First-principles data

Formula; Space group; Method; Remark; Result; measured
PbMgO2; P4mm; vdW-DF-cx; doubtful: it relaxed to a cell whose proportions differ from the given one's by over 8%; formation energy from the elements -1.7 eV/atom; -
InZr2Te3; P-3m1; PET-OMat-S (machine-learned potential); -; second-order elastic constant C44 30.07 GPa; -
Bi2YO4Cl; P4/mmm; GW (G0W0@PBE); -; calculated electronic band gap 2.3 eV; band gap = 2.5 eV (powder, diffuse reflectance)
ReWSe4; P-6m2; PBE+D3(BJ); -; formation energy from the elements -0.3 eV/atom; -